| Crystal | Space group | Method | Remark | Result | experiment |
|---|---|---|---|---|---|
| Cr(BF₄)F | C2 | r²SCAN+U | - | net spin moment 0.00 μB per atom | - |
| RbLiAl₂Se₄ (rubidium lithium aluminum selenide) | Cc | PBE0 | - | calculated energy gap 4.54 eV | - |
| BaMg₂Sb₂ (barium magnesium antimonide) | P3̄m1 | r2SCAN | - | E_form -0.97 eV per atom | - |
| K8Sb | I4/mmm | r2SCAN | - | net spin moment 0.00 μB per atom | - |
| Ca₃Er₄Rh₂Po₂ | Imm2 | r2SCAN | - | mean atomic volume 28.3 A^3/atom | - |
| La₂RuI₂ (lanthanum ruthenium iodide) | R3̄m | r²SCAN+rVV10 | - | mean atomic volume 34.4 A^3/atom | - |
| Na2Sr2AsCl3 | R-3m | HSE06 | - | calculated smallest direct gap 1.55 eV | - |
| La-Pb compound La₄Pb₅ | C2/m | r2SCAN | - | E_form -0.76 eV per atom | - |
| Dion–Jacobson layered perovskite rubidium calcium niobate | - | HSE06 | - | mean atomic volume 14.3 A^3/atom | volume = 13.88 Å³/atom (298 K, diffraction) |
| 3R-tungsten(IV) selenide | - | r²SCAN+D4 | - | volumetric mass density 9.06 g/cm³; E_compound − E_competing phases -615 meV atom⁻¹ | WSe2 (hexagonal, P63/mmc): density = 9 g/cm³ |
| NaAgBiO₃ (sodium silver bismuth oxide) | Pnn2 | r2SCAN | - | E_form -1.01 eV per atom | - |
| AgMnF₃ (silver manganese fluoride) | R3̄c | r²SCAN+U | - | largest local moment 4.25 Bohr magnetons; volume magnetization μ_0M 0.00 T; energy of the lowest non-ferromagnetic order relative to the ferromagnetic state -25.1 meV per magnetic atom | - |
| K₂PdBrF₃ | Amm2 | HSE06 | - | calculated energy gap 2.48 eV | - |
| HgB2O4 | C2/c | r2SCAN | - | elastic shear modulus 29 GPa; Young modulus 72 GPa | - |
| VTcCl₆ (vanadium technetium chloride) | P1̄ | r²SCAN+U+rVV10 | - | largest local moment 2.44 Bohr magnetons; volume magnetization μ_0M 0.38 T | - |
| Zr-Sn compound Zr₅Sn₃ | P6₃/mcm | r2SCAN | - | volumetric mass density 7.40 g/cm³; cohesive energy of the solid 5.39 eV per atom; N(E_F) 0.49 per eV per atom | - |
| Cs₂Fe₂AuO₃ (cesium iron gold oxide) | P6₃ | r2SCAN | - | mean atomic volume 23.8 A^3/atom | - |
| LuSeF | P2₁/m | r²SCANh | - | E_form -3.16 eV per atom | - |
| Na₂LiAs (sodium lithium arsenide) | P6₃/mmc | HSE06 | - | calculated smallest direct gap 1.14 eV | - |
| TiIrO₄ (titanium iridium oxide) | Cmmm | r2SCAN | - | mean atomic volume 10.6 A^3/atom | - |
| KAgNb₂O₆ (potassium silver niobium oxide) | R3m | r2SCAN | - | E_form -2.42 eV per atom | - |
| ReMn₇N₂ (rhenium manganese nitride) | P4/mmm | r2SCAN | - | largest local moment 4.29 Bohr magnetons; volume magnetization μ_0M 0.80 T; spin polarization ratio at the Fermi energy (absolute value) 33 % | - |
| YCoNi2 | R-3m | r2SCAN | - | largest local moment 1.80 Bohr magnetons; volume magnetization μ_0M 0.41 T; spin polarization ratio at the Fermi energy (absolute value) 51 %; energy of the lowest non-ferromagnetic order relative to the ferromagnetic state 38 meV per magnetic atom | - |
| LuAl(BO₃)₂ | R3̄ | r2SCAN | - | E_form -3.15 eV per atom | - |
| La₃Y₃FeSb₂ (lanthanum yttrium iron antimonide) | P6̄2m | r2SCAN | - | mean atomic volume 30.4 A^3/atom | - |
| vacancy-ordered double perovskite rubidium hexachloropalladate(IV) | - | HSEsol | - | mean atomic volume 26.8 A^3/atom | volume = 27.69 Å³/atom (diffraction) |
| Ti-Pt compound TiPt | Cmcm | PBE | - | net spin moment 0.00 μB per atom | - |
| LuZn₂GaO₅ (lutetium zinc gallium oxide) | P6₃/mmc | HSE06 | - | calculated smallest direct gap 3.72 eV | - |
| Li₂ZnSiSe₄ | I4̄ | HSEsol | - | E_form -0.98 eV per atom | - |
| Rb₂Pt₃Se₄ (rubidium platinum selenide) | P6/mmm | HSEsol | - | calculated energy gap 2.40 eV | - |
| MnCrBr₄ (manganese chromium bromide) | P2₁2₁2 | r²SCAN+U+rVV10 | - | mean atomic volume 26.3 A^3/atom | - |
| Mo₃O₈ (molybdenum oxide) | Cmmm | r²SCAN+U | the magnetic order is undecided | net spin moment 0.08 μB per atom | - |